Calculated properties

Task: estimate the mBEEF result for Cd6SeTe5 (space group P1).
Answer: theoretical max. energy gap near E$_F$ 1.038 eV and theoretical HOMO-LUMO energy gap ΔE$_{HL}$ 1.038 eV

Q: What does PBEsol give for the point defect Ti$_{\mathrm{Sc}}$ in magnesium scandium chromium sulfide (MgScCrS$_4$) (space group Imma) (substituted fraction x = 1/4) (remark: doubtful: the moment doesn't fit the electron count, so bands are partly filled on this k-mesh)?
A: The theoretical max. energy gap near E$_F$ is 0.540 eV and the theoretical HOMO-LUMO energy gap ΔE$_{HL}$ is 0.000 eV.

Q: What does vdW-DF-cx give for the point defect Bi$_{\mathrm{V}}$ in α-Zn$_3$V$_2$O$_8$ (substituted fraction x = 1/4) (remark: doubtful)?
A: The theoretical max. energy gap near E$_F$ is 1.278 eV.
In the lab, undoped Zn3V2O8 (Cmce) shows a band gap of 2.96 eV (powder, UV-vis absorption edge with integrating sphere).

Q: What does HSE06 give for the neutral point defect O$_{\mathrm{i}}$ in CsCaSbCl$_6$ (space group P312) (supercell of 27 atoms)?
A: The theoretical max. energy gap near E$_F$ is 3.896 eV and the theoretical HOMO-LUMO energy gap ΔE$_{HL}$ is 3.896 eV.

Q: What does HSE06 give for the point defect Se$_{\mathrm{Te}}$ in 2H-MoTe$_2$ (space group P6$_3$/mmc) (x_Se = 25%)?
A: The theoretical max. energy gap near E$_F$ is 0.991 eV and the theoretical HOMO-LUMO energy gap ΔE$_{HL}$ is 0.991 eV.
Experiment gives undoped MoTe2 (2H hexagonal, P63/mmc) a band gap of 0.83 eV.

Task: estimate the HSE06 result for rubidium uranium oxide (RbUO$_3$) (space group Pm$\bar{3}$m) (remark: doubtful).
Answer: theoretical max. energy gap near E$_F$ 3.401 eV

Q: What does vdW-DF-cx give for the point defect La$_{\mathrm{Y}}$ in YGe$_2$TaO$_8$ (space group I$\bar{4}$m2) (substituted fraction x = 1/4)?
A: The theoretical max. energy gap near E$_F$ is 3.438 eV and the theoretical HOMO-LUMO energy gap ΔE$_{HL}$ is 3.438 eV.

Q: What does DD-r2SCANH give for potassium lutetium oxide (KLuO$_2$) (space group R$\bar{3}$m)?
A: The theoretical max. energy gap near E$_F$ is 6.939 eV and the theoretical HOMO-LUMO energy gap ΔE$_{HL}$ is 6.939 eV.